When the (11-20) surface of Si3Ge2Sn in P3m1 (6.0 Å film, hydrogen-capped) is calculated with HSE06@PBE, the computed band gap is 2.10 eV.

We ran HSE06@PBE on the ordered In0.5Ga0.25Al0.25N (010) surface in #8 (6.7 Å film) and found that its computed band gap is 1.92 eV.

When AgAu3Hg4Te4I4 in #6 is calculated with r2SCAN0, the computed band gap is 2.01 eV.

When 4H-SnSe2 in P63mc is calculated with HSE06 hybrid DFT, the computed band gap is 0.78 eV. As measured, SnSe2 (phase not stated) has a band gap of 1.0 eV (single crystal, indirect, forbidden transitions, optical absorption).

We ran HSE06@PBE on the anatase HfO2 (001) surface (13.2 Å film) and found that its computed band gap is 5.39 eV. When bulk HfO2 (monoclinic, P21/c) is measured, the band gap is 5.8 eV.

We ran HSEsol on the (001) surface of GeSiO4 in P21/c (9.4 Å film) and found that its computed band gap is 4.47 eV.

When the AlSb (110) surface (6.5 Å film) is calculated with RPBE+D3, the computed band gap is 0.00 eV. Measurements on bulk AlSb (F-43m) find a band gap of 1.6 eV.

When a sheet of alpha-SnO in P4/nmm (1 layer) is calculated with PBE+D3(BJ), the computed band gap is 3.04 eV. Measurements on SnO (P4/nmm) find an optical gap of 4.2 eV (nanostructure, 1 layer, electron energy-loss onset).